Simulation summary

[DFT-LDA] Li2Ca4ZnCd in R-3m, +3% biaxial strain in the (0001) plane: average volume per atom = 26 Å^3/atom
[DFT (PBE)] AgCu2Sb in P3m1, -1.5% uniaxial strain along [11-20]: average volume per atom = 18 Å^3/atom
[PET-OMAD-S (machine-learned potential)] LiCa2Mg in Fm-3m, -1.5% biaxial strain in the (001) plane: average volume per atom = 30 Å^3/atom
[PET-OMat-S (machine-learned potential)] Fe5Cu4Pt in P4/mmm: average volume per atom = 12 Å^3/atom
[SevenNet-0 (machine-learned potential)] orthorhombic GeSi3 in Imm2, biaxial ε_∥ = +1.5%, (010) plane: average volume per atom = 22 Å^3/atom
[MACE-MPA-0 (machine-learned potential)] monoclinic NaHSO4 in P2_1/c: average volume per atom = 13 Å^3/atom
[Stillinger-Weber (force field)] CdZn3Se4 in P3m1: average volume per atom = 24 Å^3/atom
[PET-OMat-S (machine-learned potential)] MnPtNi6 in P4/mmm: average volume per atom = 12 Å^3/atom
[DFT (PBE)] CoAgTe4 in P21/c: average volume per atom = 25 Å^3/atom
[SevenNet-l3i5 (machine-learned potential)] trigonal TiCrAlC in P3m1, under 6 GPa: average volume per atom = 12 Å^3/atom
[GFN1-xTB (tight binding)] zinc-blende SiGe in F-43m: average volume per atom = 23 Å^3/atom
[rev-vdW-DF2] cubic SnO in Fm-3m: average volume per atom = 16 Å^3/atom; vs measured: SnO (P4/nmm): volume = 18.13 Å³/atom (296 K, diffraction)